First-principles data

At the DFT-HSE06 level, InAlSb2 (P-4m2) shows a calculated lowest direct band-gap energy E_dir of 1.178 eV.

At the r2SCAN+D3(BJ) level, antiperovskite Ca3SnO (+1.2% shear strain between [001] and [110]) (remark: doubtful: the gap is so narrow that the bands may be crossed or inverted) shows a calculated lowest direct band-gap energy E_dir of 0.114 eV.

According to PBE0, tetragonal GeO2 (+1.6% biaxial strain in the (001) plane) has a calculated lowest direct band-gap energy E_dir of 3.688 eV. When unstrained GeO2 (rutile, P42/mnm) is measured, the band gap is 4.68 eV (10 K, optical absorption).

According to LAK, Sn2GeSi5 (No. 8) (-2% uniaxial strain along [100]) has a calculated lowest direct band-gap energy E_dir of 0.276 eV.

At the GW (G₀W₀@PBE) level, cubic BaSnO3 (No. 221) shows a calculated lowest direct band-gap energy E_dir of 2.631 eV. Experimentally, it has a smallest direct gap of 3.1 eV (cubic perovskite, single crystal, optical transmission).

According to DFT-HSE06, 2H-SnS2 (No. 164) has a calculated lowest direct band-gap energy E_dir of 2.400 eV. Measurements on it find a smallest direct gap of 2.88 eV (optical measurement).

At the DFT-HSE06 level, Ge3Si3N8 (No. 146) shows a calculated lowest direct band-gap energy E_dir of 4.353 eV.

According to HSE06@PBE, Li2TaNbO6 (No. 148) (+1.5% uniaxial strain along [11-20]) has a calculated lowest direct band-gap energy E_dir of 4.793 eV.

According to DFT-PBE, HfGeO4 (No. 65) has a calculated lowest direct band-gap energy E_dir of 1.713 eV.

According to r2SCAN+D3(BJ)-ATM, SrCl2 (Pnnm) has a calculated lowest direct band-gap energy E_dir of 6.092 eV. As measured, SrCl2 (Fm-3m) has a band gap of 7.5 eV (Cl K and L2).

According to HSE06@PBE, NaC (I41/acd) has a calculated lowest direct band-gap energy E_dir of 4.719 eV.

According to HSE06@PBE, Ga2AlSb3 (Imm2) has a calculated lowest direct band-gap energy E_dir of 0.786 eV.